First-principles data

According to GGA-PBEsol, TaWN2 (space group P-6, hexagonal) has a volume per atom of 11.0 Å³ per atom.
According to DFT-LDA, Sc3Ni2Pt (space group P-3m1, trigonal) has a volume per atom of 15.4 Å³ per atom.
At the GGA-PBEsol level, Sr2GeS4 (space group P21/m, monoclinic) shows a volume per atom of 24.4 Å³ per atom.
According to HSE06+D3(BJ), PO2 (space group Im-3) has a volume per atom of 14.7 Å³ per atom.
When Sr3Ti2O7 (I4/mmm) is measured, the volume is 12.92 Å³/atom (diffraction). According to GGA-PBEsol, n = 2 Ruddlesden–Popper Sr3Ti2O7 has a volume per atom of 12.8 Å³ per atom.
According to MACE-MPA-0 (machine-learned potential), SrMgAgZn (space group R3m, rhombohedral) has a volume per atom of 26.6 Å³ per atom.
Experimentally, unstrained TaS2 (Fmm2) has a volume of 35.06 Å³/atom (diffraction). According to r2SCAN+D3(BJ), TaS2 (space group R-3m, rhombohedral) ([1-100] axis strained uniaxially by -2.4%) has a volume per atom of 19.4 Å³ per atom.
At the SCAN+rVV10 level, Mg4TaNbN6 (space group Cm, monoclinic) (external pressure of 10 GPa) shows a volume per atom of 11.4 Å³ per atom.
At the PET-OMat-S (machine-learned potential) level, Li4SrAs2 (space group R-3m, rhombohedral) shows a volume per atom of 19.4 Å³ per atom.
At the r2SCAN+D3(BJ) level, MgIn2SnO6 (space group P-3m1, trigonal) shows a volume per atom of 12.7 Å³ per atom.
At the HSE level, Ca2ScRuO6 (space group Fm-3m, cubic) (remark: not the ground state) shows a volume per atom of 12.2 Å³ per atom.
At the r2SCAN+rVV10 level, Sr2MnSnO6 (space group I4/m, tetragonal) (+1.2% biaxial strain parallel to (001)) shows a volume per atom of 12.2 Å³ per atom.
At the DFT-LDA level, LiCaScF6 (space group P3, trigonal) shows a volume per atom of 10.0 Å³ per atom.
At the GGA-PBEsol level, Ga7N3As4 (space group R3, rhombohedral) shows a volume per atom of 16.9 Å³ per atom.
According to r²SCAN, MoCu (space group P4/mmm, tetragonal) has a volume per atom of 13.6 Å³ per atom.
At the HISS+SOC level, SrMg2InSn (space group I4mm, tetragonal) shows a volume per atom of 27.9 Å³ per atom.
In the lab, CaGa2O4 (P21/c) shows a volume of 13.29 Å³/atom (diffraction). According to GFN1-xTB (tight binding), CaGa2O4 (space group Fd-3m, cubic) has a volume per atom of 11.3 Å³ per atom.
According to MACE-MPA-0 (machine-learned potential), Rh3Pd3Zn3InGa2 (space group Cmm2, orthorhombic) has a volume per atom of 14.8 Å³ per atom.
At the HISS level, Sc2RuIr (space group Cmmm) shows a volume per atom of 16.2 Å³ per atom.
According to HSE, WMoIrNi (space group Pmmm, orthorhombic) has a volume per atom of 13.8 Å³ per atom.
At the r²SCAN level, La2Al3C (space group Imm2, orthorhombic) shows a volume per atom of 21.5 Å³ per atom.
At the GGA-PBEsol level, HfSH2 (space group R3m, rhombohedral) shows a volume per atom of 10.7 Å³ per atom.
At the r²SCAN level, MgSc2CAs (space group P4/mmm, tetragonal) shows a volume per atom of 16.8 Å³ per atom.
According to TM, LiIn2SbTe2 (space group I-4m2) has a volume per atom of 32.9 Å³ per atom.